Calculated properties

We ran DFT (PBEsol) on NiB (Cmcm) and found that its lattice parameter a is 2.892 Å, its lattice parameter b is 7.306 Å, its unit-cell parameter c is 2.968 Å, its ρ is 7.361 g/cm3, its average nearest-neighbor distance ⟨d_NN⟩ is 1.935 Å and its shortest B–X distance (X in the first shell) is 1.787 Å. As measured, it has a = 2.925, b = 7.396, c = 2.966 Å (diffraction, on the paper's own axes) and a density of 7.13 g/cm³ (CrB type).

When stishovite (SiO₂) is calculated with r2SCAN meta-GGA (remark: doubtful: it includes the strain energy of another functional's geometry), the total-energy difference E − E_P3121 is 138.1 meV per atom.

When Sn₂Ag (Fm-3m) is calculated with DFT (PBEsol) (remark: doubtful), the density of states within about 0.2 eV of the Fermi energy is 0.534 states/eV per atom and the Fermi-surface average of v_F is 10.21 10⁵ m/s.

We ran DFT (PBEsol) on Cu₃Al (Pmmm) and found that its room-temperature resistivity is 3.9 μΩ·cm.

We ran AM05 on B2 CuY and found that its V/N is 19.7 Å³ per atom.

We ran DFT (PBE) on Al₂Ti₄CN (P-3m1) and found that its density of states within about 0.2 eV of the Fermi energy is 0.465 states/eV per atom.

We ran MACE-MPA-0 (machine-learned potential) on TaTl₃S₄ (I-43m) and found that its V/N is 29.2 Å³ per atom. Measurements on it find a volume of 28.20 Å³/atom (diffraction).

When L12 ScAl3 (Pm-3m) (-3% biaxial strain in the (110) plane) is calculated with DFT (PBEsol), the V/N is 16.1 Å³ per atom.

When Al₂InBN₄ (P-42m) (uniaxial [001] strain of +2%) is calculated with LDA+SOC, the calculated direct gap E_g,dir is 2.125 eV.

When half-Heusler SnAuMg is calculated with TPSS, the density of states within about 0.2 eV of the Fermi energy is 0.342 states/eV per atom and the Fermi-surface average of v_F is 10.10 10⁵ m/s.

When ZnCa₂N₂ (I4/mmm) (biaxially strained by +0.8% in the (001) plane) is calculated with PET-MAD-S 1.6 (machine-learned potential), the κ_l,avg (300 K) is 8.814 W/m·K, the lattice thermal conductivity κ_⊥ (normal to c) at room temperature is 8.678 W/m·K, the lattice thermal conductivity κ_L along c at room temperature is 9.087 W/m·K and the directionally averaged lattice thermal conductivity at room temperature without isotope scattering is 9.203 W/m·K.

When AlGa₂P₂Sb (I-4m2) is calculated with r2SCAN meta-GGA, the direction-averaged hole mass m_h (harmonic mean) is 0.204 mₑ.

We ran r2SCAN meta-GGA on NbTaN (P3m1) and found that its V/N is 13.5 Å³ per atom.

When Al₂GaP₂As (P3m1) (lattice parameters set to InAl₂P₂As values) is calculated with rSCAN, the calculated E_gap is 1.64 eV.

When AuCs (Pm-3m) is calculated with DFT (PBEsol), the bulk modulus K is 15 GPa.

We ran r2SCAN meta-GGA on face-centered tetragonal In and found that its V/N is 26.3 Å³ per atom. In experiments on it, the volume is 26.14 Å³/atom (diffraction).